DFT results

When rhombohedral K2Co3ZrF12 (space group R-3m) is calculated with r²SCAN, the magnetization M is 0.17 μB per atom.

When Heusler Ni2MnSn (space group Fm-3m) is calculated with LDA, the magnetization M is 0.94 μB per atom. In experiments on Ni2MnSn (Fm-3m), the saturation moment per atom is 1.012 μB (saturation magnetisation).

When PdCo2Ni (space group Pmm2) is calculated with PBE, the magnetization M is 1.16 μB per atom.

When AlMoCo6 (space group P-6m2) (-1.6% biaxial strain in the (11-20) plane) is calculated with PBE, the magnetization M is 0.59 μB per atom.

When orthorhombic PbFeBO4 (space group Pnma) is calculated with PBE+U, the magnetization M is 0.00 μB per atom.

When hexagonal CuFeP (space group P-62m) (external pressure of 6 GPa) is calculated with PBEsol, the magnetization M is 0.57 μB per atom.

When monoclinic MnFeAlAs (space group P21) (-1% uniaxial deformation along [100]) is calculated with WC, the magnetization M is 0.78 μB per atom.

When MnTe (space group F-43m) (at 3 GPa) is calculated with r²SCAN, the magnetization M is 2.50 μB per atom.

We ran PBE on tetragonal Mn2GaPb2 (space group P4/m) and found that its magnetization M is 1.47 μB per atom.

We ran PBEsol on Ti3CrN4 (space group Pm-3m) and found that its magnetization M is 0.29 μB per atom.

We ran PBEsol on Pd4FePt3 (space group I4/mmm) and found that its magnetization M is 0.62 μB per atom.

We ran PBE on tetragonal V2HF (space group P-4m2) and found that its magnetization M is 0.55 μB per atom.

We ran PBEsol on Bi2MnFeO6 (space group R3) (+2% biaxial strain in the (0001) plane) and found that its magnetization M is 0.70 μB per atom.

We ran RPBE on PtCo3SiS2 (space group R-3m) (at 20 GPa) and found that its magnetization M is 0.19 μB per atom.

We ran LDA on orthorhombic FePdNi (space group Imm2) (under uniaxial strain of -3% in the [010] direction, other dimensions fixed) and found that its magnetization M is 1.21 μB per atom.

We ran PBE on tetragonal CdVO3 (space group P4mm) and found that its magnetization M is 0.15 μB per atom. In the lab, CdVO3 (Pnma) shows a net moment of 0.2 μB/atom (roughly, at 2 K, by SQUID magnetometry, on a polycrystal).